Task: estimate the LDA result for In₃PNSb in Imm2.
Answer: density of states within about 0.2 eV of the Fermi energy 0.255 states/eV per atom

Task: estimate the LDA (VWN) result for WTaSe₂Te₂ in P3m1.
Answer: density of states within about 0.2 eV of the Fermi energy 0.541 states/eV per atom

Task: estimate the revPBE result for Mo₃Co intermetallic in Cmmm.
Answer: density of states within about 0.2 eV of the Fermi energy 0.704 states/eV per atom and average Fermi velocity 4.354 10⁵ m/s

Q: What does LDA give for TaNbAl₆ intermetallic in Cmmm ((010)-plane biaxial strain: -0.75%)?
A: The density of states within about 0.2 eV of the Fermi energy is 0.135 states/eV per atom.

Q: What does PBE give for MoGe (molybdenum germanide) in P6/mmm?
A: The density of states within about 0.2 eV of the Fermi energy is 0.614 states/eV per atom.

Q: What does PBE+D3(BJ) give for Hg₂AsBr in P3m1 (at the lattice parameters of Hg₂AsCl)?
A: The density of states within about 0.2 eV of the Fermi energy is 0.277 states/eV per atom and the average Fermi velocity is 6.823 10⁵ m/s.

Q: What does PBE give for tetragonal lanthanum carbide (under uniaxial strain of +0.8% in the [001] direction)?
A: The density of states within about 0.2 eV of the Fermi energy is 0.355 states/eV per atom, the average Fermi velocity is 7.012 10⁵ m/s, the E_strain is 1.133 meV atom⁻¹ and the tension-positive uniaxial stress is 2.532 GPa.

Task: estimate the PBE result for Fe₂Co₃Ni₃ intermetallic in P-4m2 ((001)-plane biaxial strain: +2.25%).
Answer: density of states within about 0.2 eV of the Fermi energy 0.698 states/eV per atom, near-E_F spin polarization -54.37 % and maximum local spin moment 2.892 μ_B

Q: What does PW91 give for GaAlNAs in Pmm2 (+0.75% uniaxial strain along [100]) (remark: doubtful)?
A: The density of states within about 0.2 eV of the Fermi energy is 0.113 states/eV per atom.

Q: What does r2SCAN give for W₃Mo₅ intermetallic in P2/m (remark: doubtful)?
A: The density of states within about 0.2 eV of the Fermi energy is 0.466 states/eV per atom.

Task: estimate the PBEsol result for LaGeGa in I-4m2.
Answer: density of states within about 0.2 eV of the Fermi energy 0.378 states/eV per atom

Task: estimate the PBEsol result for TiMo₅ intermetallic in P4/mmm (under uniaxial strain of +1% in the [100] direction) (remark: doubtful: the k-mesh, or the interpolation on it, may be too coarse).
Answer: density of states within about 0.2 eV of the Fermi energy 0.551 states/eV per atom

Q: What does PBEsol give for CdAl₃ intermetallic in P-6m2 (remark: doubtful)?
A: The density of states within about 0.2 eV of the Fermi energy is 0.309 states/eV per atom and the average Fermi velocity is 10.86 10⁵ m/s.

Task: estimate the LDA result for PbSnPF in Amm2 (under 1 GPa pressure).
Answer: density of states within about 0.2 eV of the Fermi energy 0.255 states/eV per atom and average Fermi velocity 5.550 10⁵ m/s

Task: estimate the PBEsol result for Mn₂HgGe (manganese mercury germanide) in Pmmm.
Answer: density of states within about 0.2 eV of the Fermi energy 0.761 states/eV per atom, average Fermi velocity 2.834 10⁵ m/s, near-E_F spin polarization -31.25 % and maximum local spin moment 2.996 μ_B

Task: estimate the PBEsol result for Cr₃Fe₃GaBi intermetallic in Pm.
Answer: density of states within about 0.2 eV of the Fermi energy 0.888 states/eV per atom, near-E_F spin polarization 26.85 % and maximum local spin moment 1.989 μ_B

Q: What does r2SCAN+rVV10 give for CuSnAl₂S₅ (copper tin aluminum sulfide) in P3m1?
A: The density of states within about 0.2 eV of the Fermi energy is 0.305 states/eV per atom.

When ZrFe2 (Fd-3m) is measured, the ordered moment is 2.11 μB (single crystal, for Fe, 4.2 K, polarized and unpolarized neutron diffraction).
Q: What does r2SCAN+rVV10 give for C15 ZrFe₂?
A: The density of states within about 0.2 eV of the Fermi energy is 0.535 states/eV per atom, the near-E_F spin polarization is 0.69 % and the maximum local spin moment is 2.274 μ_B.

Task: estimate the PBE result for TaMoS₃Se in P3m1.
Answer: density of states within about 0.2 eV of the Fermi energy 0.410 states/eV per atom

Q: What does PW91 give for silver gallate in R3m (remark: doubtful)?
A: The density of states within about 0.2 eV of the Fermi energy is 0.218 states/eV per atom.

Task: estimate the r2SCAN+rVV10 result for TiNbRu₄Al₂ intermetallic in R-3m ((0001)-plane biaxial strain: -0.5%).
Answer: density of states within about 0.2 eV of the Fermi energy 0.537 states/eV per atom

Task: estimate the rSCAN result for BaHfSb2 in I4/mmm.
Answer: density of states within about 0.2 eV of the Fermi energy 0.750 states/eV per atom

Task: estimate the PBEsol result for SbBN₂ in Pmmn.
Answer: density of states within about 0.2 eV of the Fermi energy 0.265 states/eV per atom

Task: estimate the PBEsol result for Ti₃Co₃GeSi₂ in P-62m.
Answer: density of states within about 0.2 eV of the Fermi energy 0.769 states/eV per atom and maximum local spin moment 0.000 μ_B